{"formula": "K2P2S6", "sg": "Immm", "xc": "r2SCAN+rVV10", "remark": "without LO-TO splitting", "highest optical phonon frequency at Γ [cm⁻¹]": 667}
{"formula": "MnSc2ZrS6", "sg": "R3", "xc": "r2SCAN", "remark": "without LO-TO splitting", "highest optical phonon frequency at Γ [cm⁻¹]": 353}
{"formula": "Ca6InN5", "sg": "P63/mcm", "xc": "r2SCAN", "remark": "has imaginary modes; without LO-TO splitting", "highest optical phonon frequency at Γ [cm⁻¹]": 698}
{"formula": "CuZnF4", "sg": "Cmmm", "xc": "r2SCAN", "remark": "has imaginary modes; without LO-TO splitting", "highest optical phonon frequency at Γ [cm⁻¹]": 539}
{"formula": "Mg2ZnSeS2", "sg": "Cmc21", "xc": "r2SCAN", "remark": "without LO-TO splitting", "highest optical phonon frequency at Γ [cm⁻¹]": 345}
{"formula": "ordered MgTe0.8Se0.2", "sg": "P3m1", "xc": "r2SCAN+rVV10", "remark": "without LO-TO splitting", "highest optical phonon frequency at Γ [cm⁻¹]": 317}
{"formula": "inverse trirutile Cr2MoO6", "xc": "r2SCAN+U", "remark": "without LO-TO splitting", "highest optical phonon frequency at Γ [cm⁻¹]": 811}
{"formula": "BiInS2", "sg": "R3m", "xc": "r2SCAN+rVV10", "remark": "without LO-TO splitting", "highest optical phonon frequency at Γ [cm⁻¹]": 243}
{"formula": "marcasite sodium hyperoxide", "xc": "r2SCAN", "remark": "without LO-TO splitting", "highest optical phonon frequency at Γ [cm⁻¹]": 1232, "observed": "highest zone-centre phonon = 1161 cm⁻¹ (Raman)"}
{"formula": "Ca3Ag(CO3)4", "sg": "C2", "xc": "r2SCAN", "remark": "has imaginary modes; without LO-TO splitting", "highest optical phonon frequency at Γ [cm⁻¹]": 1488}
{"formula": "ZnGaAlTeSe3", "sg": "P1", "xc": "r2SCAN+rVV10", "remark": "without LO-TO splitting", "highest optical phonon frequency at Γ [cm⁻¹]": 361}
{"formula": "BaNi(SeO3)2", "sg": "C2/c", "xc": "r2SCAN+U", "remark": "without LO-TO splitting", "highest optical phonon frequency at Γ [cm⁻¹]": 844}
{"formula": "KNa2AuO2", "sg": "Pnnm", "xc": "r2SCAN", "remark": "without LO-TO splitting", "highest optical phonon frequency at Γ [cm⁻¹]": 612}
{"formula": "KSb2", "sg": "C2/m", "xc": "r2SCAN+rVV10", "remark": "without LO-TO splitting", "highest optical phonon frequency at Γ [cm⁻¹]": 170}
{"formula": "BaPt4As6", "sg": "C2/c", "xc": "r2SCAN", "remark": "without LO-TO splitting", "highest optical phonon frequency at Γ [cm⁻¹]": 277}
{"formula": "GaCr3Se5", "sg": "C2/m", "xc": "r2SCAN", "remark": "has imaginary modes; without LO-TO splitting", "highest optical phonon frequency at Γ [cm⁻¹]": 295}
{"formula": "Mg2ZnSe2S", "sg": "Cmc21", "xc": "r2SCAN", "remark": "without LO-TO splitting", "highest optical phonon frequency at Γ [cm⁻¹]": 336}
{"formula": "Sr2AgIrO6", "sg": "P-1", "xc": "r2SCAN", "remark": "has imaginary modes; without LO-TO splitting", "highest optical phonon frequency at Γ [cm⁻¹]": 676}
{"formula": "CaBi2TiO6", "sg": "R3", "xc": "r2SCAN", "remark": "without LO-TO splitting", "highest optical phonon frequency at Γ [cm⁻¹]": 667}
{"formula": "SrCu4Sn2", "sg": "I4/mcm", "xc": "r2SCAN", "remark": "without LO-TO splitting", "highest optical phonon frequency at Γ [cm⁻¹]": 216}
{"formula": "CsBi(SeO4)2", "sg": "R-3", "xc": "r2SCAN", "remark": "without LO-TO splitting", "highest optical phonon frequency at Γ [cm⁻¹]": 959}
{"formula": "triplatinum tetroxide", "sg": "Pm-3n", "xc": "r2SCAN", "remark": "without LO-TO splitting", "highest optical phonon frequency at Γ [cm⁻¹]": 687}
{"formula": "La3LuBeS7", "sg": "P63", "xc": "r2SCAN", "remark": "without LO-TO splitting", "highest optical phonon frequency at Γ [cm⁻¹]": 474}
{"formula": "MgNi6Si6", "sg": "P6/mmm", "xc": "r2SCAN", "remark": "has imaginary modes; without LO-TO splitting", "highest optical phonon frequency at Γ [cm⁻¹]": 492}